With hybrid DFT (HSE06), we obtain for Sn substituting for As in Rb2NaAs (space group P63/mmc) (1 in 8) (remark: doubtful: the run may have ended in a false, metastable or unconverged electronic or spin state) a calculated energy separation between the highest filled and lowest empty states of 0.000 eV and a maximum spin magnetic moment on a single atom of 0.463 μ_B.
With PBEsol+DMFT, we obtain for TaPd (space group P4/mmm) a largest lasting magnetic moment of any d shell in the paramagnetic regime of 0.026 μ_B, a maximum instantaneous local moment of a d shell of 0.821 μ_B and a mass enhancement m*/m of 1.011.
Calculations on Re_{Nb} in monoclinic gadolinium niobate (1 of 4 replaced) with hybrid DFT (HSE06) (remark: doubtful) yield a calculated max. energy gap near EF of 2.272 eV. In the lab, GdNbO4 (C2/c) shows an optical gap of 4.93 eV (from a fit that allows for excitons, at an unstated temperature, by diffuse reflectance, on a powder).
With hybrid DFT (HSE06), we obtain for the (112̄0) surface plane of LuSF (space group R3̄m) (3.9 Å thin film) a nearest-neighbor distance averaged over all atoms of 2.342 Å, a slab thickness between the outermost nuclei of 2.413 Å and a shortest nearest-neighbor distance of 2.148 Å.